1. niobium pentaiodide (NbI5) (#2): B3LYP (remark: it relaxed far from the starting structure) calculated smallest direct band-gap energy Eg,dir 2.24 eV
2. lead tetraborate (PbB4O7) (#31): revTPSS calculated smallest direct band-gap energy Eg,dir 4.96 eV
3. Ba2ZrS4 (I4/mmm): r²SCAN0 calculated smallest direct band-gap energy Eg,dir 2.46 eV
4. zinc selenite (ZnSeO3) (#61): HSE06 calculated smallest direct band-gap energy Eg,dir 5.76 eV
5. RbCuZrSe3 (#63), geometry optimized at the r²SCAN+rVV10 level: PBE0 calculated smallest direct band-gap energy Eg,dir 1.64 eV; vs experiment: band gap 0.95 eV (diffuse reflectance)
6. alpha-molybdenum trioxide, geometry optimized at the r²SCAN+rVV10 level: r²SCAN0 calculated smallest direct band-gap energy Eg,dir 5.25 eV; vs experiment: MoO3 (orthorhombic alpha-MoO3, Pnma): smallest direct gap 3.2 eV (nanostructure, diffuse reflectance spectroscopy)
7. Pb4(BO3)2(SO4) (#14), at the r2SCAN geometry: G0W0 from r²SCAN calculated smallest direct band-gap energy Eg,dir 5.15 eV; vs experiment: band gap 4.03 eV (monoclinic)
8. perovskite potassium zinc fluoride (#221): PBE0 calculated smallest direct band-gap energy Eg,dir 8.63 eV
9. vysotskite (palladium sulfide) (#84): r²SCAN+D4 calculated smallest direct band-gap energy Eg,dir 0.29 eV; vs experiment: band gap 1.6 eV
10. orthorhombic silver niobate (#57), at the r2SCAN geometry: LC-ωPBE calculated smallest direct band-gap energy Eg,dir 8.48 eV; vs experiment: optical gap 2.8 eV (roughly, at an unstated temperature, by optical absorption, on a polycrystal)
11. paramelaconite (Cu4O3), at the r2SCAN geometry: HISS calculated smallest direct band-gap energy Eg,dir 3.40 eV; vs experiment: Cu4O3 (tetragonal paramelaconite, I41/amd): smallest direct gap 1.65 eV (film, UV-vis transmittance and reflectance)
12. Cs2SnP2Se6 (#14), geometry optimized at the r²SCAN+rVV10 level: LAK (remark: it relaxed far from the starting structure) calculated smallest direct band-gap energy Eg,dir 2.38 eV; vs experiment: band gap 2.06 eV (monoclinic)
13. tetragonal bismuth oxychloride: HSEsol calculated smallest direct band-gap energy Eg,dir 4.07 eV; vs experiment: smallest direct gap 3.5 eV (298 K, optical absorption)
14. spinel zinc gallate (#227), at the r2SCAN geometry: G0W0 from r²SCAN, plus r²SCAN's shift by spin-orbit coupling calculated smallest direct band-gap energy Eg,dir 5.23 eV
15. BaLa2In2Se7 (#55), geometry optimized at the r²SCAN+rVV10 level: CAM-B3LYP calculated smallest direct band-gap energy Eg,dir 3.98 eV
16. PbVO3Cl (#62): r²SCANh calculated smallest direct band-gap energy Eg,dir 3.27 eV; vs experiment: band gap 2.25 eV (powder, diffuse reflectance)